According to LAK, ordered HfSn0.5Si0.5O4 (space group I-4m2) (ε_biax = +3% in the (001) plane, all other strains zero) has an electron effective mass of 0.56 m_e.
At the SevenNet-0 (machine-learned potential) level, ordered TiCoGe0.5Si0.5 (space group Pmn2_1) shows a formation energy of -0.78 eV/atom.
According to DFT (PBEsol), BaSi2 (space group P6/mmm) (at 1 GPa) has a lowest optical phonon at the zone centre (negative if imaginary) of -81.03 cm⁻¹.
At the DFT (PBEsol) level, InSn2NbO6 (space group P4/mmm) (remark: doubtful) shows an electron effective mass of 0.43 m_e.
According to DFT (PBEsol), ordered CuIn0.5Ga0.5O2 (space group P-3m1) ([0001] axis strained uniaxially by +1%) has a volume of 12.3 Å³/atom.
At the DFT (PBEsol) level, SnTiN2 (space group R-3m) (at 15 GPa) shows a lattice constant a of 3.008 Å, a lattice constant c of 17.07 Å, a density of 7.245 g/cm³, a mean distance to the nearest neighbour of 2.160 Å, a shortest distance from Sn to its first shell of neighbours of 2.454 Å and a longest distance from Sn to its first shell of neighbours of 2.454 Å.
At the DFT (PBEsol) level, GaAlNAs (space group P3m1) shows a lattice constant a of 3.563 Å, a lattice constant c of 5.996 Å, a density of 4.675 g/cm³ and a mean distance to the nearest neighbour of 2.060 Å.
In experiments on unstrained InAs (F-43m), the volume is 27.79 Å³/atom (diffraction). According to PBE+D3, cubic InAs (space group F-43m) ([001] axis strained uniaxially by -2%) has a volume of 28.6 Å³/atom.
According to PET-OMat-S (machine-learned potential), GaY2BN4 (space group P3m1) has a formation energy of -0.64 eV/atom.
At the DFT (PBE) level, Zn3S2Se (space group P3m1) (+3% biaxial strain in the (0001) plane) shows a hole mass (harmonic mean over directions) of 0.372 m_e, an energy relative to the unstrained cell of 14.87 meV/atom and a mean in-plane stress, positive in tension of 3.632 GPa.
At the DFT (PBEsol) level, Pt2NCl (space group P-4m2) shows an elastic constant C44 of 19.27 GPa, a Poisson's ratio (Hill average) of 0.409, a longitudinal speed of sound in a polycrystal of 3.925 km/s, a transverse speed of sound in a polycrystal of 1.540 km/s and an elastic Debye temperature of 210.7 K.
According to non-SCC DFTB (tight binding), rock salt SiC (space group Fm-3m) (ε_biax = +3% in the (001) plane, all other strains zero) has a lowest optical phonon at the zone centre (negative if imaginary) of 505.7 cm⁻¹.
At the PBE+D3(BJ) level, a nanosheet of Sb2Se2Te (in-plane εxx = εyy = +0.8%) (remark: doubtful) shows an electron affinity of 4.69 eV.
According to DFT (PBEsol), T′-Sm2CuO4 (space group I4/mmm) has a volume of 12.6 Å³/atom.
At the PET-OMat-S (machine-learned potential) level, WRuIr2O8 (space group Cmmm) (+1% biaxial strain in the (010) plane, other dimensions held) shows an energy relative to the unstrained cell of 4.473 meV/atom and a mean in-plane stress, positive in tension of 6.315 GPa.
In the lab, ZrF4 (α) shows a formation enthalpy of -456.8 kcal/mol (298 K). According to DFT (LDA), ZrF4 (space group P2/c) (remark: doubtful: it includes the strain energy of another functional's geometry) has a formation energy of -3.92 eV/atom.